crystal & symmetry & case & method & remark & result & experiment \\
\hline
AuPd$_3$In$_2$ & Amm2 & - & DFT-PBEsol & - & bulk modulus 152 GPa & - \\
In$_4$BiSb$_3$ & P$\bar{4}$3m & uniaxial strain ε = +0.8% along [001] & DFT-r2SCAN & - & density 5.936 g/cm³; mean distance to the nearest neighbour 2.857 Å; shortest distance from Bi to its first shell of neighbours 2.900 Å; longest distance from Bi to its first shell of neighbours 2.900 Å; mean transverse strain -0.292 % & - \\
NbW & Fd-3m & - & DFT-r2SCAN & - & bulk modulus 246 GPa & - \\
Mg$_3$ZnO$_4$ & P$\bar{6}$m2 & P = 1.5 GPa & DFT (LDA) & - & volume 10.6 Å³/atom & - \\
HfCo$_2$Au & P4/mmm & - & DFT-HSE06 & - & density of states within about 0.4 eV of the Fermi level 0.429 states/eV per atom; spin polarisation near the Fermi level -22.42 %; largest spin moment on one atom 1.504 μB & - \\
Zn$_2$Al$_2$Se$_5$ & P$\bar{3}$m1 & - & SevenNet-l3i5+D3(BJ) (machine-learned potential) & - & volume 22.2 Å³/atom & - \\
CdSnPAs & I2$_1$2$_1$2$_1$ & - & DFT-r2SCAN & - & mean electron mass 0.03 m_e & - \\
Cu$_2$Ge & Fm$\bar{3}$m & - & DFT-HSE06 & - & energy of formation 0.15 eV/atom & - \\
Ni$_2$PdO$_4$ & Cmmm & - & DFT-r2SCAN & not the ground state & highest zone-centre vibration of the computed cell 604.4 cm⁻¹; largest spin moment on one atom 1.720 μB & - \\
Mg$_2$Hg$_2$ZnS$_5$ & R3m & - & PET-OMat-S (machine-learned potential) & - & bulk modulus 55 GPa & - \\
Bi$_2$OS$_2$ & P4/nmm & - & r2SCAN+D3(BJ) & - & lattice constant a 3.945 Å; lattice constant c 13.91 Å; density 7.639 g/cm³; mean distance to the nearest neighbour 2.496 Å & a = 3.961, c = 13.808 Å (powder XRD) \\
CsKLi2ZrS4 & P2 & - & DFT-r2SCAN & - & density 2.677 g/cm³; mean distance to the nearest neighbour 2.671 Å; lattice constant a 6.123 Å; lattice constant b 6.079 Å; lattice constant c 7.249 Å; β of the conventional cell 111.3 ° & - \\
Mg$_2$Y$_3$Sc & P4/mmm & uniaxial strain ε = -3% along [100] & DFT-r2SCAN & - & lowest optical phonon at the zone centre (negative if imaginary) 67.59 cm⁻¹ & - \\
BaNbAuAs2 & I-4m2 & - & MACE-MPA-0 (machine-learned potential) & - & shear modulus (Hill average) 21.23 GPa; Young's modulus (Hill average) 56.95 GPa; elastic constant C11 104.5 GPa; elastic constant C12 54.96 GPa; elastic constant C13 37.63 GPa; elastic constant C33 79.82 GPa & - \\
Ni3SnN & Pm-3m & -1.5% biaxial strain in the (111) plane & HISS & - & lowest optical phonon at the zone centre (negative if imaginary) 81.07 cm⁻¹ & - \\
CdYAsSe & R3m & - & DFT-PBEsol & - & elastic Debye temperature 137.8 K & - \\